Simulation summary

MACE-MPA-0 (machine-learned potential) predicts that SnCdO3 (C2/m) has a cell volume per atom of 14 Å^3/atom.
PET-OMat-S (machine-learned potential) gives Al2In4P3As3 (Pmm2) (biaxially strained by -2% in the (001) plane) a cell volume per atom of 25 Å^3/atom.
r²SCAN+D3(BJ) gives 4Hc-TaSe2 a cell volume per atom of 22 Å^3/atom. When TaSe2 (P63mc) is measured, the volume is 21.75 Å³/atom (diffraction).
PBEsol gives Cs2S (P63/mmc) a cell volume per atom of 36 Å^3/atom. In experiments on Cs2S (Pnma), the volume is 39.93 Å³/atom (diffraction).
rev-vdW-DF2 gives VNbHfSi6 (P2) a cell volume per atom of 15 Å^3/atom.
PBE predicts that HfTi2N3 (P-3m1) has a cell volume per atom of 10 Å^3/atom.
PBE predicts that ordered ZnSe0.5Te0.5 (R3m) has a cell volume per atom of 27 Å^3/atom.
SevenNet-0 (machine-learned potential) predicts that Ti2N2O (Cmc21) has a cell volume per atom of 16 Å^3/atom.
PET-OMat-S (machine-learned potential) gives InAlTi6C2 (Pmma) (biaxially strained by +3% in the (100) plane) a cell volume per atom of 16 Å^3/atom.
PBE gives InGaAlSb3 (Imm2) (+2% biaxial strain in the (100) plane) a cell volume per atom of 33 Å^3/atom.
MACE-MPA-0 (machine-learned potential) predicts that C11b WSi2 (biaxially strained by -1.5% in the (100) plane) has a cell volume per atom of 13 Å^3/atom. Experiment gives unstrained WSi2 (I4/mmm) a volume of 13.48 Å³/atom (diffraction).
SevenNet-l3i5 (machine-learned potential) predicts that ordered Pd2Si0.25Ge0.75 (P-6m2) has a cell volume per atom of 15 Å^3/atom.